First-principles data

r2SCAN+rVV10 predicts that rhombohedral graphite (C) (+1% uniaxial strain parallel to [112̄0]) has a volume of 8.8 Å³/atom. Measurements on unstrained C (R-3m) find a volume of 8.74 Å³/atom (diffraction). r²SCAN gives CoPtGeSi (Pmc2₁, #26) a volume of 13.9 Å³/atom. HSE predicts that Mo₂Pb₃Sb (Fmm2, #42) has a volume of 21.7 Å³/atom. r²SCAN predicts that Zn3Al5 (Cmmm) has a volume of 15.5 Å³/atom.